First-principles data

compound	space group	system	functional	result	lab value
MoGaAs	I4mm, tetragonal	Pb replacing Mo (Pb_Mo), 11.1% Pb	DFT (PBEsol)	lattice parameter a 3.340 Å; c-axis lattice parameter 8.481 Å; mean distance between the dopant and its 14 nearest neighbours 3.025 Å; volumetric strain based on volume per atom 5.319 %	-
ordered Hf0.25Ti0.25Zr0.5O2	I-42m, tetragonal	-	r2SCAN meta-GGA	lattice parameter a 5.033 Å; c-axis lattice parameter 10.43 Å	-
ZrAl3-type MgPd3	-	-	r2SCAN meta-GGA	lattice parameter a 3.930 Å; c-axis lattice parameter 15.76 Å	a = 3.923, c = 15.653 Å (powder X-ray diffraction)
In3P2Sb	P3m1	S substituting for Sb, under +2% of biaxial strain in the (0001) plane ({111} on the underlying cubic axes), 1 in 4	DFT (PBEsol)	lattice parameter a 4.378 Å; c-axis lattice parameter 10.36 Å; mean distance between the dopant and its 4 nearest neighbours 2.672 Å; volumetric strain based on volume per atom -1.198 %	-
TaW3S8	Pmm2	In substituting for W (site 3 of 3), 1 in 6	r2SCAN+D3(BJ)	lattice parameter a 3.281 Å; lattice parameter b 12.19 Å; c-axis lattice parameter 5.692 Å; mean distance between the dopant and its 6 nearest neighbours 2.555 Å; volumetric strain based on volume per atom 4.035 %	-
rock-salt rubidium iodide	-	-	DFT (PBE)	lattice parameter a 7.492 Å	a = 7.34 Å (rock-salt, 298 K, powder X-ray diffraction)
LaB6	Pm-3m	-	DFT (PBE)	lattice parameter a 4.154 Å; mass density 4.719 g cm⁻³; mean nearest-neighbour (NN) spacing 1.858 Å; shortest interatomic distance d_min 1.659 Å	a = 4.145 Å, density = 4.715 g/cm³ (calculated from lattice constant, X-ray density)
IrCo3Ru2	P-3m1, trigonal	-	DFT (PBEsol)	lattice parameter a 2.615 Å; c-axis lattice parameter 12.40 Å; mass density 12.91 g cm⁻³; mean nearest-neighbour (NN) spacing 2.509 Å; shortest interatomic distance d_min 2.442 Å	-
BiSb3SeTe5	R3m	-	r2SCAN+D3(BJ)	lattice parameter a 4.265 Å; c-axis lattice parameter 61.33 Å	-
Ba2SrZr3O9	P4/mmm, tetragonal	-	DFT (PBE)	lattice parameter a 4.209 Å; c-axis lattice parameter 12.62 Å	-
CoTi	-	(110) film, about 8 Å thick	DFT (PBE)	lattice parameter a 2.971 Å; lattice parameter b 4.201 Å; mean nearest-neighbour (NN) spacing 2.481 Å; thickness between the outermost atoms 6.439 Å	-
TiNbO4	I-4m2, tetragonal	-	DFT (PBEsol)	lattice parameter a 3.898 Å; c-axis lattice parameter 9.557 Å; mass density 4.683 g cm⁻³; mean nearest-neighbour (NN) spacing 1.986 Å; shortest interatomic distance d_min 1.985 Å	-